optB86b-vdW run on intermetallic Mn2Ni (No. 129) finished: cell volume per atom = 10.6 Å³/atom
GGA-PBEsol run on tantalum phosphide (No. 109) finished: Voigt–Reuss–Hill shear modulus = 123.3 GPa, polycrystalline Young's modulus (Hill) = 311.7 GPa, total energy with respect to the WC structure type = -4.30 meV atom⁻¹, Poisson's ratio νH in the Hill approximation = 0.264, longitudinal sound velocity vl (polycrystalline) = 5.813 km/s, transverse acoustic velocity vT in polycrystalline form = 3.293 km/s
GGA-PBE run on cobalt platinum silicide CoPtSi2 (No. 4), +2.25% biaxial strain in (010), no Poisson relaxation finished: average DOS within approximately ±0.2 eV of the Fermi level = 0.420 states/eV per atom, ΔE vs. the undeformed cell = 13.90 meV atom⁻¹, average in-plane normal stress (+ tensile, − compressive) = 7.160 GPa
PET-OMat-S (machine-learned potential) run on intermetallic Cu4InBi (No. 187) finished: softest optical mode frequency at q = 0 (negative if unstable) = -51.15 cm^-1
LDA run on B4P2AsSb (No. 25), -1% [001] uniaxial strain finished: cell volume per atom = 13.1 Å³/atom
WC run on KF (Fm-3m) finished: calculated band-gap energy = 6.25 eV; vs experimental value: band gap = 10.7 eV (rocksalt)
GGA-PBEsol run on MnRhB2P2 (No. 6) finished: ΔEf = -0.17 eV atom⁻¹
GGA-PBEsol run on orthorhombic ZnSiN2 (Pna21) finished: longest Zn bond length in the first coordination shell = 2.041 Å
GGA-PBEsol run on KMgHBr2 (No. 47) finished: ε(0) = 9.4
optB88-vdW run on SnZnO2 (P4mm), at 4 GPa finished: cell volume per atom = 14.8 Å³/atom
r²SCAN run on anatase-type zirconia (No. 141) (remark: without LO-TO splitting) finished: highest-frequency Γ mode without LO–TO splitting = 619 cm^-1; vs experimental value: ZrO2 (monoclinic, P21/c): highest zone-centre phonon = 757 cm⁻¹ (highest Raman-active mode, Raman spectroscopy)
r²SCAN run on Li2GeMoO6 (R-3) finished: cell volume per atom = 9.5 Å³/atom
r²SCAN run on ceria (CeO2) (remark: without LO-TO splitting) finished: highest-frequency Γ mode without LO–TO splitting = 435 cm^-1; vs experimental value: highest zone-centre phonon = 464 cm⁻¹ (cubic fluorite, ceramic, 300 K, Raman scattering)
SevenNet-l3i5 (machine-learned potential) run on CaCdF4 (Cmmm) finished: Voigt–Reuss–Hill shear modulus = 21.79 GPa, polycrystalline Young's modulus (Hill) = 59.25 GPa
revPBE run on intermetallic Na4Au3 (No. 65) finished: average DOS within approximately ±0.2 eV of the Fermi level = 0.252 states/eV per atom
GGA-PBEsol run on hexagonal tungsten carbide (No. 187), (0001) in-plane biaxial strain of -4.5% finished: average DOS within approximately ±0.2 eV of the Fermi level = 0.136 states/eV per atom, ΔE vs. the undeformed cell = 133.4 meV atom⁻¹, average in-plane normal stress (+ tensile, − compressive) = -49.76 GPa
GGA-PBEsol run on Zn4SnSiO8 (No. 82) finished: calculated band-gap energy = 1.71 eV
r²SCAN run on CrGaS2Br2, sheet finished: magnetization M = 0.50 Bohr magnetons per atom
r²SCAN run on zirconium tungsten titanium carbide ZrW3TiC5 (No. 160), (0001) in-plane biaxial strain of -1.2% finished: average DOS within approximately ±0.2 eV of the Fermi level = 0.424 states/eV per atom
PBE+D3(BJ) run on AlB7N8 (No. 187) finished: cell volume per atom = 9.7 Å³/atom
GGA-PBEsol run on Cu3TaAs2I2 (No. 8) finished: mass per unit volume = 6.770 g/cc, mean nearest-neighbour distance = 2.447 Å, lattice parameter along the a axis = 13.98 Å, lattice parameter b = 8.167 Å, c lattice constant = 8.079 Å, β angle of the conventional unit cell = 124.4 degrees
GGA-PBE run on tungsten molybdenum oxide WMoO6 (No. 99), (001) in-plane biaxial strain of -2.4% finished: ΔE vs. the undeformed cell = 17.16 meV atom⁻¹, average in-plane normal stress (+ tensile, − compressive) = -7.025 GPa
GGA-PBE run on GaSbBr6, 2D form, biaxial strain ε∥ = +3% finished: conduction band minimum below the vacuum level = 4.57 eV
PBE+D3 run on In3SbBi2 (No. 25), (001) in-plane biaxial strain of -2% (remark: doubtful) finished: average DOS within approximately ±0.4 eV of the Fermi level = 0.261 states/eV per atom, ΔE vs. the undeformed cell = 4.339 meV atom⁻¹